collinsite (Ca2Mg(PO4)2·2H2O): calculated and measured properties

### Density
| source | value | notes |
|---|---|---|
| lab | 2.99 g/cm³ | collinsite, single crystal, measured specific gravity, may contain some Fe |
| HSE06 hybrid DFT | 2.94 g/cm³ | calculated |
| GGA-PBEsol | 2.983 g/cm³ | calculated |
| r2SCAN meta-GGA | 2.97 g/cm³ | calculated |
| r2SCAN+rVV10 | 3.01 g/cm³ | calculated |

### Volume
| source | value | notes |
|---|---|---|
| lab | 9.77 Å³/atom | diffraction |
| GGA-PBEsol | 9.682 Å³/atom | calculated |
| r2SCAN+rVV10 | 9.59 Å³/atom | calculated |
| HSE06 hybrid DFT | 9.84 Å³/atom | calculated |
| MACE-MPA-0 (machine-learned potential) | 10.2 Å³/atom | calculated |
| r2SCAN meta-GGA | 9.72 Å³/atom | calculated |